CrCoPd$_6$ in P4/mmm | r2SCAN meta-GGA (remark: not the ground state) | net magnetic moment: 0.8 μB/atom
Ca2CrO4 in I4/mmm, +3% shear strain between [110] and [001] | r2SCAN meta-GGA | net magnetic moment: 0.3 μB/atom
Ba$_2$MnP$_2$O$_8$ in C2/m, biaxially strained by -0.8% in the (001) plane | DFT (PBEsol) | net magnetic moment: 0.4 μB/atom
L10 CoPt in P4/mmm, +1% axial strain in the [001] direction | DFT (PBEsol) | net magnetic moment: 1.1 μB/atom; vs experiment: unstrained CoPt (P4/mmm): net moment = 1.2 μB/atom
Mn3Co2Pt3Ni4 in P2/m, +3.38% shear strain between [100] and [010] | r2SCAN meta-GGA | net magnetic moment: 1.6 μB/atom
TaCo$_2$In in P4/mmm | r2SCAN meta-GGA | net magnetic moment: 0.5 μB/atom
YCr$_2$AlO$_6$ in R3, R3-type order, 100% pairs of dissimilar atoms | DFT (PBEsol) | net magnetic moment: 0.6 μB/atom
CoPd$_7$Pt in Imm2, ferromagnetic (110) planes stacked antiferromagnetically | DFT (PBEsol) | net magnetic moment: 0.0 μB/atom
Sr3CaNi4O8 in Pm | DFT (PBEsol) | net magnetic moment: 0.3 μB/atom
AlB2-type CrB2 in P6/mmm | DFT-LDA | net magnetic moment: 0.0 μB/atom
CuAlF$_6$ in P$\bar{3}$ | SCAN+rVV10 | net magnetic moment: 0.2 μB/atom
La$_2$NiPtO$_6$ in C2/m, 120-degree spiral spin configuration | DFT (PBEsol) | net magnetic moment: 0.0 μB/atom
orthorhombic La₂YMn₄Sn₄ in No. 71 | r2SCAN meta-GGA (remark: not the ground state) | net magnetic moment: 1.5 μB/atom
Cu$_2$FeGeSe$_4$ in Pmn2$_1$ | mBEEF (remark: not the ground state) | net magnetic moment: 0.5 μB/atom
NbWFe2Co8 in P-4m2, +2.25% biaxial strain in the (100) plane | r2SCAN meta-GGA | net magnetic moment: 1.4 μB/atom
Zr3VO in Cmcm, spins alternating (001) planes | DFT-LDA | net magnetic moment: 0.0 μB/atom